Computed values

Calculations on strontium carbonate (R3m) with PBE0-1/3 (remark: without LO-TO splitting) yield a maximum zone-center phonon frequency (no LO-TO splitting) of 1515 cm-1. Measurements on SrCO3 (Pnma) find a highest zone-centre phonon of 1546 cm⁻¹ (298 K, Raman spectroscopy). Calculations on Ag1 N1 Ni3 (Pm3̄m) (-3% (001) biaxial strain) with HSE06 (remark: without LO-TO splitting) yield a maximum zone-center phonon frequency (no LO-TO splitting) of 705 cm-1. Calculations on Ag1 Cu3 Ir1 (Cm) (+1.2% (001) biaxial strain) with r²SCAN (remark: without LO-TO splitting) yield a maximum zone-center phonon frequency (no LO-TO splitting) of 244 cm-1. With GFN1-xTB (tight binding), we obtain for 1T-titanium disulfide (P3̄m1) (uniaxial [112̄0] strain of -1%) (remark: doubtful: it relaxed to a cell whose proportions differ from the given one's by over 8%; without LO-TO splitting) a maximum zone-center phonon frequency (no LO-TO splitting) of 313 cm-1. With PBEsol, we obtain for Al6 As2 P3 Sb1 (Cm) (remark: without LO-TO splitting) a maximum zone-center phonon frequency (no LO-TO splitting) of 429 cm-1. Calculations on Os1 Y1 (P6₃/mmc) with HSE06 (remark: without LO-TO splitting) yield a maximum zone-center phonon frequency (no LO-TO splitting) of 278 cm-1. With PBEsol, we obtain for Ge3 Mo1 Si1 Ti1 (C2) (-0.75% (010) biaxial strain) (remark: without LO-TO splitting) a maximum zone-center phonon frequency (no LO-TO splitting) of 361 cm-1. With r2SCAN+D3(BJ), we obtain for Mo2 S4 Te2 W1 (Cm) (uniaxial strain ∥ [010]: +2%, transverse dimensions constant) (remark: without LO-TO splitting) a maximum zone-center phonon frequency (no LO-TO splitting) of 425 cm-1. With r²SCAN, we obtain for ordered Ba₀.₅Sr₀.₅Au₂AgZn₂ (C2/m) (pressure: 3 GPa) (remark: without LO-TO splitting) a maximum zone-center phonon frequency (no LO-TO splitting) of 187 cm-1. With PET-OMat-S (machine-learned potential), we obtain for Eu1 F1 Mn1 Sb1 (Pmmn) (pressure: 4.5 GPa) (remark: without LO-TO splitting) a maximum zone-center phonon frequency (no LO-TO splitting) of 448 cm-1. Calculations on TaRuGe (P-6m2) with PBEsol (remark: without LO-TO splitting) yield a maximum zone-center phonon frequency (no LO-TO splitting) of 278 cm-1. With r²SCAN, we obtain for Cd2 S2 Se1 Zn1 (Imm2) (remark: without LO-TO splitting) a maximum zone-center phonon frequency (no LO-TO splitting) of 305 cm-1. Calculations on GaAl3N3P (Cm) with r²SCAN (remark: without LO-TO splitting) yield a maximum zone-center phonon frequency (no LO-TO splitting) of 662 cm-1. With PBEsol, we obtain for Pb3Ge3S2Se2Te2 (Cm) (on the lattice of Sn3Ge3S2Se2Te2) (remark: without LO-TO splitting) a maximum zone-center phonon frequency (no LO-TO splitting) of 235 cm-1. With SevenNet-l3i5 (machine-learned potential), we obtain for As2 B4 P1 Sb1 (R3m) (under biaxial strain of +1% in the (112̄0) plane, other dimensions fixed) (remark: without LO-TO splitting) a maximum zone-center phonon frequency (no LO-TO splitting) of 717 cm-1. Calculations on Al5 Cu1 Pt2 (Pm) with PBEsol (remark: without LO-TO splitting) yield a maximum zone-center phonon frequency (no LO-TO splitting) of 442 cm-1. With r²SCAN, we obtain for chalcopyrite zinc silicon arsenide (I4̄2d) (pressure: 2 GPa) (remark: without LO-TO splitting) a maximum zone-center phonon frequency (no LO-TO splitting) of 407 cm-1. Calculations on Al1 As4 N1 Sb4 (I4̄) with r²SCAN (remark: without LO-TO splitting) yield a maximum zone-center phonon frequency (no LO-TO splitting) of 390 cm-1. With r²SCAN, we obtain for K2InBiCl6 (R3) (remark: without LO-TO splitting) a maximum zone-center phonon frequency (no LO-TO splitting) of 242 cm-1. With PBEsol, we obtain for lonsdaleite-type tin (-1% (0001) biaxial strain) (remark: without LO-TO splitting) a maximum zone-center phonon frequency (no LO-TO splitting) of 194 cm-1. In the lab, unstrained Sn (beta-Sn, body-centred tetragonal, I41/amd) shows a highest zone-centre phonon of 125.1 cm⁻¹ (300 K, Raman scattering). With r²SCAN, we obtain for hafnon (hafnium silicate) (uniaxial [110] strain of -3%) (remark: without LO-TO splitting) a maximum zone-center phonon frequency (no LO-TO splitting) of 1034 cm-1. When unstrained HfSiO4 (I41/amd) is measured, the highest zone-centre phonon is 1018 cm⁻¹ (Raman spectroscopy). Calculations on Cs4AuBr3 (Cmmm) with r²SCAN (remark: without LO-TO splitting) yield a maximum zone-center phonon frequency (no LO-TO splitting) of 82 cm-1. Calculations on Ar (Pm-3n) (at 3 GPa) with r2SCAN+D3(BJ) (remark: without LO-TO splitting) yield a maximum zone-center phonon frequency (no LO-TO splitting) of 213 cm-1. Calculations on B27 titanium monosilicide with r²SCAN (remark: without LO-TO splitting) yield a maximum zone-center phonon frequency (no LO-TO splitting) of 464 cm-1.